Computed values

At the r2SCAN level, the lithium gallium hydride LiGaH4 (Cmcm) shows a mean atomic volume of 11.2 Å^3/atom. According to r2SCAN+U, the barium titanium oxide Ba2Ti3O8 (C2/m) has a mean atomic volume of 14.5 Å^3/atom. According to r2SCAN, intermetallic Sc2Au (Pnma) has a mean atomic volume of 21.3 Å^3/atom. At the r2SCAN+U level, MgCdFe4O8 (F-43m) shows a mean atomic volume of 11.4 Å^3/atom. At the r2SCAN level, the manganese aluminum boride MnAlB (Cmcm) shows a mean atomic volume of 10.5 Å^3/atom. According to r2SCAN, the strontium magnesium antimonide SrMg2Sb2 (P-3m1) has a mean atomic volume of 30.4 Å^3/atom. Experimentally, it has a volume of 29.96 Å³/atom (diffraction). According to r2SCAN+rVV10, Cd(NH2)I (Pmma) has a mean atomic volume of 18.4 Å^3/atom. According to r2SCAN, the zirconium nickel phosphide ZrNiP2 (P4/nmm) has a mean atomic volume of 14.5 Å^3/atom. At the r2SCAN level, Na2AuBi (Cmcm) shows a mean atomic volume of 26.5 Å^3/atom. At the r2SCAN level, gamma-phase Ni2Zn11 shows a mean atomic volume of 13.2 Å^3/atom. As measured, Ni2Zn11 (I-43m) has a volume of 13.65 Å³/atom (diffraction). At the r2SCAN level, the palladium indium silicide Pd4InSi (Pmc2_1) shows a mean atomic volume of 15.6 Å^3/atom. According to r2SCAN, the calcium gold phosphide CaAuP (P6_3/mmc) has a mean atomic volume of 20.8 Å^3/atom. When CaAuP (P63/mmc) is measured, the volume is 20.47 Å³/atom (diffraction). At the r2SCAN+rVV10 level, the lithium niobium chloride LiNb6Cl19 (Pmma) shows a mean atomic volume of 23.4 Å^3/atom. In experiments on LiNb6Cl19 (Pmma), the volume is 23.55 Å³/atom (diffraction). At the r2SCAN level, intermetallic Fe4Co (I4/m) shows a mean atomic volume of 11.5 Å^3/atom. According to r2SCAN, Cu2SiSe3 (Cc) has a mean atomic volume of 20.7 Å^3/atom. At the HSE06 level, the silver bismuth sulfide AgBi5S8 (F-43m) shows a mean atomic volume of 28.0 Å^3/atom. According to revTPSS, CaCu5-type YCu5 has a mean atomic volume of 14.3 Å^3/atom. Experimentally, YCu5 (P6/mmm) has a volume of 14.81 Å³/atom (diffraction). According to r2SCAN, La8Ge5Te (I-4) has a mean atomic volume of 29.9 Å^3/atom. According to r2SCAN, Sc6Co2Ge (P-62m) has a mean atomic volume of 19.7 Å^3/atom. According to r2SCAN+rVV10, the barium sulfide Ba2S3 (C2/m) has a mean atomic volume of 29.6 Å^3/atom. At the r2SCAN level, the hafnium boride Hf5B6 (Cmmm) shows a mean atomic volume of 12.1 Å^3/atom. According to r2SCAN+U, the aluminum chromium oxide Al3CrO6 (R3) has a mean atomic volume of 8.8 Å^3/atom. At the r2SCAN+rVV10 level, Cs2SiO2S (C2/m) shows a mean atomic volume of 25.8 Å^3/atom. At the r2SCAN level, monoclinic Cr5Te8 shows a mean atomic volume of 25.9 Å^3/atom. According to HSE06, the lanthanum yttrium oxide LaYO3 (Ibca) has a mean atomic volume of 16.5 Å^3/atom. According to r2SCAN+rVV10, CsHS2O7 (P-1) has a mean atomic volume of 15.1 Å^3/atom. At the r2SCAN level, CaSiO3 (P2_1/c) shows a mean atomic volume of 12.3 Å^3/atom. Measurements on CaSiO3 (P-1) find a volume of 13.36 Å³/atom (diffraction). According to r2SCAN, the yttrium copper silicide YCuSi (P6_3/mmc) has a mean atomic volume of 18.6 Å^3/atom. Experimentally, it has a volume of 18.49 Å³/atom (diffraction). According to r2SCAN, ε-Fe3C has a mean atomic volume of 10.2 Å^3/atom. As measured, Fe3C (Pnma) has a volume of 9.69 Å³/atom (260 K, diffraction). At the r2SCAN level, the zinc gallium aluminum telluride ZnGaAlTe4 (I-4) shows a mean atomic volume of 31.0 Å^3/atom. At the r2SCAN+rVV10 level, the barium bismuth oxide BaBi2O6 (P-31m) shows a mean atomic volume of 17.2 Å^3/atom. At the r2SCAN+U level, O3-NaCrO2 (R-3m) shows a mean atomic volume of 10.2 Å^3/atom.